First-principles data

Within r²SCAN+D4, holmium oxychloride in P4/nmm is found to have a volume of 16.3 Å³/atom. Experimentally, it has a volume of 16.68 Å³/atom (diffraction).

Within DFT (r2SCAN), CdZr(BO3)2 in R-3 is found to have a net moment of 0.00 μB/atom.

Within an independent-particle absorption spectrum (r²SCAN+rVV10, shifted to HSE06's gap), Na2ZnTe2 in Ibam is found to have an electronic permittivity by independent particles of 5.71, a spread of the onset of absorption between polarisations of 0.08 eV and a computed height of the onset of absorption above the band gap of 0.61 eV.

Mo2CCl2 in P-3m1 was studied in r²SCAN+D4, where its holes' least distance to the next band, among the states near their edge equals 2.51 eV, its hole mass in the lightest direction equals 1.83 mₑ, its holes' distance to the next band at their edge equals 2.95 eV and its mean hole mass within the layers equals 1.83 mₑ.

Within DFT (PBE), BaCuAg in Pmma is found to have an energy of formation of -0.17 eV/atom.

Within DFT (r2SCAN), YZnSi in P-6m2 is found to have a volume of 19.6 Å³/atom.

Within the Bethe-Salpeter equation (on r²SCAN's bands), TlF in I41/amd is found to have a binding energy of the lowest singlet exciton by the Bethe-Salpeter equation of 0.491 eV.

Within DFT (r2SCAN), Sr3CaPd in Pm-3m is found to have a volume of 44.0 Å³/atom.